Calculated properties

[GGA-PBEsol] BiInSb2Te6 in C2, C2-ordered, unlike-pair fraction 54%: ΔHf = -0.09 eV per atom
[MACE-MPA-0+D3(BJ) (machine-learned potential)] KCO2H in Cmcm: ΔHf = -1.48 eV per atom; vs measured: formation enthalpy -679.7 kJ/mol (298.15 K, critically evaluated thermochemical data)
[RPA@r²SCAN] dicalcium cuprate in Immm (remark: doubtful: it includes the strain energy of another functional's geometry): ΔHf = -2.37 eV per atom
[SevenNet-0 (machine-learned potential)] cubic copper(II) hexafluorozirconate (remark: doubtful: it includes the strain energy of another functional's geometry): ΔHf = -2.79 eV per atom
[PET-MAD-S 1.6 (machine-learned potential)] Sc6As4SeS in C2: ΔHf = -1.76 eV per atom
[r²SCAN] CaCdMn8As4 in P2/m (remark: doubtful: the cells may be in different spin or electronic states, so their differences needn't come from the stated change): ΔHf = -0.23 eV per atom
[GGA-PBEsol] PbHg6Te7 in R3m: ΔHf = -0.13 eV per atom
[rev-vdW-DF2] Zr3SSe5 in Cm: ΔHf = -1.42 eV per atom
[SevenNet-0 (machine-learned potential)] CaInSn in P6_3/mmc: ΔHf = -0.44 eV per atom
[mBEEF] CuNi2InSb in P3m1: ΔHf = -0.19 eV per atom
[r²SCAN+D3(BJ)] WMo3S2Se6 in P3m1: ΔHf = -0.79 eV per atom
[r²SCAN] Hg2Mg4S2Te3Se in Cm: ΔHf = -0.92 eV per atom